First-principles data

ordered Al0.5Ga0.5P [Pmn2_1, No. 31] by PBEsol+D3(BJ) → volume per atom 21.1 Å3/atom
Ge2N2O [I4/mmm] by r2SCAN → volume per atom 13.2 Å3/atom; vs lab value: Ge2N2O (Cmc21): volume 13.68 Å³/atom (diffraction)
NaLaVO4 [P4/nmm, No. 129], -2.25% [001] uniaxial strain by r2SCAN (remark: not the ground state) → volume per atom 12.7 Å3/atom
Cu2ZnSiSe2Te2 [Fmm2, No. 42], -1% [001] uniaxial strain by PET-OMAD-S (machine-learned potential) → volume per atom 23.3 Å3/atom
Ta2VC [P6_3/mmc, No. 194] by r2SCAN → volume per atom 14.1 Å3/atom
Sr4LaZn [P4/mmm] by MACE-MPA-0 (machine-learned potential) → volume per atom 42.5 Å3/atom
ordered TiTa0.5Nb1.5 [Cmmm, No. 65] by r2SCAN → volume per atom 17.7 Å3/atom
LaPd2Au [R-3m, No. 166] by PET-OMAD-S (machine-learned potential) → volume per atom 21.2 Å3/atom
monoclinic copper germanium sulfide, (001) in-plane biaxial strain of +1.5% by HSE06 → volume per atom 19.0 Å3/atom
Nb2TiMo4 [R3m, No. 160] by SevenNet-l3i5 (machine-learned potential) → volume per atom 16.5 Å3/atom
ordered In0.5Ga0.5Bi [Pmm2, No. 25] by PET-MAD-S 1.6 (machine-learned potential) → volume per atom 28.1 Å3/atom
TaMo2 [Cmcm] by EAM (force field) → volume per atom 16.3 Å3/atom